Simulation summary

| compound | symmetry | method | result | measured |
|---|---|---|---|---|
| GaPtSe3 | P-3m1, No. 164 | r2SCAN+rVV10 | calculated direct gap E_g^dir 0.92 eV | - |
| Nb5Ba3O14N | Pc, No. 7 | r2SCANh | calculated direct gap E_g^dir 3.81 eV; calculated energy gap including spin-orbit interaction 3.31 eV; density 5.75 g/cm^3; energy relative to competing phases 14 meV per atom | - |
| Cd4Ba9Sb8Te | Pbam, No. 55 | r2SCANh | calculated direct gap E_g^dir 0.69 eV; density 5.53 g/cm^3; energy relative to competing phases 35 meV per atom | - |
| BaSe2 | C2/c, No. 15 | r2SCANh | calculated direct gap E_g^dir 1.77 eV; density 4.85 g/cm^3; energy relative to competing phases -8 meV per atom | density 4.94 g/cm³ (ThC2 type, X-ray diffraction) |
| LaKP2S6 | P21/c, No. 14 | r2SCAN+rVV10 | calculated direct gap E_g^dir 3.18 eV | - |
| 3R-WS2 | - | rev-vdW-DF2 | calculated direct gap E_g^dir 1.87 eV | smallest direct gap 2.06 eV (3R, 77 K, A exciton transition energy, exciton binding not added) |
| ordered CdTe0.5S0.5 | P-4m2, No. 115 | HSE06 hybrid DFT | calculated direct gap E_g^dir 1.35 eV | - |
| half-Heusler IrNbGe | F-43m, No. 216 | HSE06 hybrid DFT | calculated direct gap E_g^dir 1.95 eV; calculated energy gap including spin-orbit interaction 1.26 eV; density 11.21 g/cm^3; energy relative to competing phases -190 meV per atom | - |
| HfCuTlSe3 | Cmcm, No. 63 | HSE06 hybrid DFT | calculated direct gap E_g^dir 1.28 eV; calculated energy gap including spin-orbit interaction 1.19 eV | - |
| β-TaON | P21/c, No. 14 | r2SCANh | calculated direct gap E_g^dir 3.30 eV; calculated energy gap including spin-orbit interaction 3.06 eV; density 11.02 g/cm^3; energy relative to competing phases -55 meV per atom | smallest direct gap 2.67 eV (powder, optical), band gap 2.5 eV |
| NF3 | Fd-3 | HSE06 hybrid DFT | calculated direct gap E_g^dir 9.04 eV | - |
| K2B2S5 | Pbcn, No. 60 | HSE06 hybrid DFT | calculated direct gap E_g^dir 3.69 eV; density 1.44 g/cm^3; energy relative to competing phases 9 meV per atom | - |
| Pb4SrTe5 | R-3m, No. 166 | HSE06 hybrid DFT | calculated direct gap E_g^dir 1.27 eV | - |
| ordered Mg0.75Hg0.25Te | I-42m, No. 121 | HSE06 hybrid DFT | calculated direct gap E_g^dir 2.30 eV | - |
| Ti3SnO7 | P21/m | r2SCANh | calculated direct gap E_g^dir 2.59 eV; calculated energy gap including spin-orbit interaction 2.40 eV; density 4.75 g/cm^3; energy relative to competing phases 45 meV per atom | - |
| thoreaulite (Ta2SnO6) | - | HSE06 hybrid DFT | calculated direct gap E_g^dir 3.09 eV | - |
| CeOBr2 | P63/mmc | HSE06+D3 | calculated direct gap E_g^dir 2.13 eV; calculated energy gap including spin-orbit interaction 1.77 eV; density 5.88 g/cm^3; energy relative to competing phases 82 meV per atom | - |
| Mg4B6O12S | I-43m, No. 217 | HSE06 hybrid DFT | calculated direct gap E_g^dir 7.29 eV | - |
| MoPb3O6 | C2/c, No. 15 | HSE06 hybrid DFT | calculated direct gap E_g^dir 3.20 eV; density 7.35 g/cm^3 | - |
| AuAgK2S2 | C2/m, No. 12 | r2SCANh | calculated direct gap E_g^dir 3.30 eV; calculated energy gap including spin-orbit interaction 3.26 eV; density 4.11 g/cm^3; energy relative to competing phases 36 meV per atom | - |
| AlInAgOF5 | Imma, No. 74 | HSE06 hybrid DFT | calculated direct gap E_g^dir 3.08 eV | - |
| α-V2O5 | - | HSE06 hybrid DFT | calculated direct gap E_g^dir 3.62 eV | smallest direct gap 2.3 eV (powder, diffuse reflectance) |
| Ti2Li3O5 | C2/m, No. 12 | r2SCAN+U | calculated direct gap E_g^dir 0.72 eV | - |
| MoW2Gd2O12 | P212121, No. 19 | HSE06 hybrid DFT | calculated direct gap E_g^dir 5.86 eV; density 4.08 g/cm^3; energy relative to competing phases -20 meV per atom | - |